[DFT (PBEsol)] B20 CrSi, (001) surface plane, 6.8 Å thick film (remark: doubtful): avg. NN distance rNN = 2.302 Å, film thickness (nucleus to nucleus) = 5.399 Å, minimum distance between any two atoms = 2.191 Å
[DFT (r2SCAN)] ZrTi3Si8 [Amm2]: N(E) within ~0.4 eV of EF = 0.259 states/eV per atom
[r2SCAN+rVV10] gamma-HMnO2 [P2_1/c], F atom occupying an O lattice site (3-fold site), on 1 of 16 sublattice sites (remark: doubtful: it includes the strain energy of another functional's geometry): ΔE_sub = -0.26 eV
[RPBE] NiO [R-3m], neutral F interstitial, supercell size: 28 atoms: calculated largest gap near EF = 0.222 eV, calculated energy separation between the highest filled and lowest empty states = 0.222 eV [experiment: undoped NiO (R-3m): band gap = 4.0 eV (powder, O K-edge x-ray emission and absorption)]